AlPdNi2 (No. 123), fixed PdPt2Al cell | DFT-LDA | density of states within about 0.2 eV of the Fermi level: 1.367 states/eV per atom | mean Fermi velocity: 2.013 10⁵ m/s | spin polarisation near the Fermi level: -10.67 % | largest spin moment on one atom: 0.088 μB
TlSrB2O6 (No. 148) | PBEsol+D3(BJ) | density of states within about 0.2 eV of the Fermi level: 0.483 states/eV per atom
PdMnFe2 (No. 225), external pressure of 15 GPa | HSE | density of states within about 0.2 eV of the Fermi level: 0.455 states/eV per atom | spin polarisation near the Fermi level: -52.42 % | largest spin moment on one atom: 3.485 μB
ordered Mg0.2Cd0.4Hg0.4Te (No. 12), external pressure of 2 GPa | OFR2 | density of states within about 0.2 eV of the Fermi level: 0.429 states/eV per atom
Ti5Fe (C2/m) | r²SCAN | density of states within about 0.2 eV of the Fermi level: 1.195 states/eV per atom
vanadium digermanide (VGe2) (No. 180), -2% (0001) biaxial strain | GGA-PBEsol (remark: doubtful: the average over energy may be far from the value at the Fermi level itself, and can even change the other way) | density of states within about 0.2 eV of the Fermi level: 0.652 states/eV per atom
Ru2PtPdNi4 (Pmm2), on the lattice of Fe2PtPdNi4 | optB88-vdW+SOC | density of states within about 0.2 eV of the Fermi level: 1.633 states/eV per atom
Fe4Ni (I4/m) | OFR2 (remark: doubtful: the average over energy may be far from the value at the Fermi level itself, and can even change the other way) | density of states within about 0.2 eV of the Fermi level: 0.790 states/eV per atom
VNi5As (P4/mmm) | r²SCAN | density of states within about 0.2 eV of the Fermi level: 0.781 states/eV per atom | spin polarisation near the Fermi level: 47.44 % | largest spin moment on one atom: 1.053 μB
Ga4AlNSb4 (No. 160) | r²SCAN | density of states within about 0.2 eV of the Fermi level: 0.097 states/eV per atom
CuMgBa (No. 129) | DFT-LDA | density of states within about 0.2 eV of the Fermi level: 0.769 states/eV per atom
CoRu3Nb2 (No. 166) | GGA-PBEsol | density of states within about 0.2 eV of the Fermi level: 1.219 states/eV per atom
Mn2AlB2 MAB phase (Cmmm), +2.4% biaxial strain in the (100) plane | r²SCAN | density of states within about 0.2 eV of the Fermi level: 0.342 states/eV per atom | spin polarisation near the Fermi level: 68.93 % | largest spin moment on one atom: 0.567 μB; vs observed: unstrained Mn2AlB2 (Cmmm): ordered moment 0.71 μB (for Mn, at 1.6 K, by neutron diffraction)
In2Sn7 (P-31m), +1% biaxial strain in the (0001) plane | GGA-PBEsol | density of states within about 0.2 eV of the Fermi level: 0.454 states/eV per atom | mean in-plane stress, positive in tension: 0.997 GPa
Ni3PdFeCu3 (No. 99) | HSE (remark: doubtful: the cell isn't fully relaxed) | density of states within about 0.2 eV of the Fermi level: 0.308 states/eV per atom | spin polarisation near the Fermi level: -26.46 % | largest spin moment on one atom: 3.579 μB
Zr2PdCu (P4/mmm), +2% uniaxial strain along [110] | DFT-LDA | density of states within about 0.2 eV of the Fermi level: 1.091 states/eV per atom | mean Fermi velocity: 3.375 10⁵ m/s